Calculated properties

Crystal & Symmetry & Case & Functional & Remark & Result & measured \\
\hline
tetragonal FeCuO & P4/nmm & - & HSE06 & not the ground state & net magnetization 1.4 μ_B/atom & - \\
TiSi2 & P3212 & Bi substituting for Ti, 1 in 9 & HSE06 & - & mean density of states in a window of roughly ±0.4 eV centred on E$_{F}$ 0.307 states/eV per atom & - \\
BaSrTl4O4 & P2/m & - & SevenNet-0+D3(BJ) (machine-learned potential) & - & bulk modulus B$_{0}$ 34 GPa & - \\
tetragonal MgCu$_{2}$GeSe$_{4}$ & I-42m & Cu$_{Mg}^{0}$ center, 32-atom host supercell, chemical potentials taken from the elemental phases & r2SCAN & - & E$_{f}$ 2.3 eV & - \\
monoclinic Mg$_{10}$Ag$_{12}$CdPb & C2/m & - & SG4 & doubtful: it includes the strain energy of another functional's geometry & formation energy per atom -0.2 eV atom⁻¹ & - \\
tetragonal LaIr$_{2}$Ga$_{2}$ & I4/mmm & Ge$_{Ga}$ center, 1/10 substitution & r2SCAN & - & a-axis length 4.289 Å; c 10.24 Å; mean dopant–neighbour distance over the 5 closest atoms 2.496 Å; volumetric strain based on volume per atom -0.022 % & - \\
β-Lu$_{2}$Si$_{2}$O$_{7}$ & - & Ge$_{Si}$ center, 1/8 substitution & r2SCAN & - & theoretical largest gap near E$_{F}$ 5.201 eV; theoretical HOMO-LUMO gap 5.201 eV & undoped Lu2Si2O7 (C2/m): optical gap 7.15 eV (10 K, exciton peak in synchrotron VUV luminescence excitation) \\
monoclinic Y$_{4}$CuSeS$_{2}$ & P2/m & P$_{Se}$ center, 1/4 substitution & r2SCAN & - & mean density of states in a window of roughly ±0.4 eV centred on E$_{F}$ 0.503 states/eV per atom & - \\
tetragonal HfNb$_{2}$Mo & P4/mmm & (110) facet, 9.1 Å thick film & PBEsol & - & surface energy σ 2.2 J/m^2 & - \\
tetragonal CrFeCo$_{2}$ & I-4m2 & - & MEAM (force field) & - & atomic volume 11 Å3/atom & - \\
monoclinic Ca$_{3}$Pt$_{4}$Si$_{2}$ & C2/m & As$_{Si}$ center, 1/6 substitution & TM & - & mean density of states in a window of roughly ±0.4 eV centred on E$_{F}$ 0.463 states/eV per atom & - \\
La2Au4Zn2AlGa & C222 & - & r2SCAN & - & formation energy per atom -0.7 eV atom⁻¹ & - \\
triclinic Ag$_{8}$Cu & P-1 & (001) facet, 18.3 Å thick film & r2SCAN+D3(BJ)-ATM & - & E$_{vac}$ − E$_{F}$ 4.1 eV & - \\
orthorhombic Sc$_{2}$In$_{2}$GaN$_{5}$ & Immm & Cd$_{Sc}$ center, 1/6 substitution & r2SCAN & - & a-axis length 3.169 Å; b-axis lattice constant 4.656 Å; c 15.89 Å; mean dopant–neighbour distance over the 6 closest atoms 2.365 Å; volumetric strain based on volume per atom 1.638 % & - \\
cubic CoCuAl$_{2}$ & Fm-3m & - & r2SCAN & - & a-axis length 5.776 Å & - \\
monoclinic PtNi$_{3}$Si$_{4}$ & P2$_{1}$/m & (010) facet, 8.5 Å thick film & LDA & doubtful: it includes the strain energy of another functional's geometry & surface energy σ 2.2 J/m^2 & - \\